compound  space group  case  method  remark  result  measured
NiAgCu2In2  P3m1  -  r2SCAN  -  a 4.413 Å; c-axis lattice parameter 5.457 Å; crystal density 9.443 g/cm³; average nearest-neighbor distance 2.639 Å; minimum nearest-neighbour distance 2.597 Å  -
magnesium metavanadate (MgV2O6)  C2/m  -  r2SCAN  doubtful: this method may have relaxed the cell to another structure than the given one  a 9.736 Å; c-axis lattice parameter 7.010 Å; crystal density 3.166 g/cm³; conventional unit-cell parameter β 98.17 °  a = 9.28, b = 3.501, c = 6.731 Å (powder, X-ray diffraction, on the paper's own axes)
YSeO3F  P21/c  hydrogen replacing oxygen (H_O) (3-fold site), 1 out of 12  HSE06  -  a 6.608 Å; cell parameter along the b axis 7.013 Å; c-axis lattice parameter 7.213 Å; average distance from the dopant atom to the nearest neighboring atom 2.223 Å; relative change in volume per atom 0.973 %  -
CrPt4  C2/m  gold replacing platinum (Au_Pt) (site 1 of 2), 1 out of 24  PBEsol  -  a 8.675 Å; cell parameter along the b axis 3.869 Å; c-axis lattice parameter 6.131 Å; avg. dopant–NN distance (12 neighbors) 2.768 Å; relative change in volume per atom 0.528 %  -